crystal, space group, case, experiment, functional, remark, result
ordered Hf0.5Ti0.5Ru, "P4/mmm, tetragonal", -, -, PBEsol, doubtful, Fermi velocity averaged over the Fermi surface 6.906 10⁵ m/s
KNa2Au3SbP, "R3m, rhombohedral", "biaxial ε∥ = +1.6%, (0001) plane", -, HSE06, -, calculated minimum direct band gap 1.038 eV; strain energy 1.774 meV atom⁻¹; half-trace of the in-plane stress tensor (compression negative) 0.667 GPa
ZrCoNiSi2, "I-4m2, tetragonal", +1% axial strain in the [001] direction, -, HSE06, -, calculated E_gap 0.00 eV
TiPd7, Fm-3m, +1.5% biaxial strain in the (001) plane, -, PET-OMat-S (machine-learned potential), -, strain energy 2.856 meV atom⁻¹; half-trace of the in-plane stress tensor (compression negative) 2.064 GPa
C3S2, Cmce, at 0.5 GPa, -, PET-OMAD-S+D3(BJ) (machine-learned potential), doubtful: it relaxed to a cell whose proportions differ from the given one's by over 8%, mean atomic volume 17.1 A^3/atom
hafnium indium carbide (Hf2InC), "R3m, rhombohedral", -, -, HSE06, -, mean atomic volume 17.7 A^3/atom
pentacopper silicide (Cu5Si), "P-62m, hexagonal", -2% axial strain in the [11-20] direction, -, r2SCAN, without LO-TO splitting, highest phonon wavenumber at q = 0 (without LO–TO splitting) 296 1/cm
RbF2, I4/mmm, "+3% uniaxial strain along [100], other dimensions held", -, AM05, -, lowest Γ-point phonon frequency excluding acoustic modes (imaginary reported as negative) -66.20 1/cm
ordered AlP0.8As0.2, "I-4m2, tetragonal", -2.4% axial strain in the [100] direction, -, GFN1-xTB (tight binding), -, "strain energy 3.969 meV atom⁻¹; uniaxial stress (+ tensile, − compressive) -2.510 GPa"
ordered Cd0.2Hg0.8Se0.6Te0.4, "Cm, monoclinic", -, -, SevenNet-l3i5 (machine-learned potential), -, mean atomic volume 33.1 A^3/atom
TaNO, "I41md, tetragonal", "biaxial ε∥ = +0.75%, (001) plane", "unstrained TaNO (P21/c): highest zone-centre phonon = 835 cm⁻¹ (powder, Raman at ambient conditions)", PBEsol, without LO-TO splitting, highest phonon wavenumber at q = 0 (without LO–TO splitting) 780 1/cm
Bi2S2Se, R-3m, +1.6% uniaxial strain along [1-100], -, PET-OMat-S+D3(BJ) (machine-learned potential), -, lowest Γ-point phonon frequency excluding acoustic modes (imaginary reported as negative) 40.81 1/cm
CsF2, "I4/mmm, tetragonal", applied [110]–[001] shear of +5.4%, -, HSE06, -, calculated E_gap 0.00 eV
Hg3SbAs2P3, "P31m, trigonal", -, -, HSE06+D3(BJ), -, mean atomic volume 24.7 A^3/atom
Cd2HgZnS4, R3m, +1% uniaxial strain along [1-100], -, PBEsol, -, lowest Γ-point phonon frequency excluding acoustic modes (imaginary reported as negative) 26.23 1/cm
WPd3, "I4/mmm, tetragonal", "+2% strain along the [110] axis, no transverse cell relaxation", -, PBEsol, -, "N(E) within ~0.2 eV of EF 0.679 states/eV per atom; Fermi velocity averaged over the Fermi surface 3.801 10⁵ m/s; strain energy 7.306 meV atom⁻¹; uniaxial stress (+ tensile, − compressive) 7.692 GPa"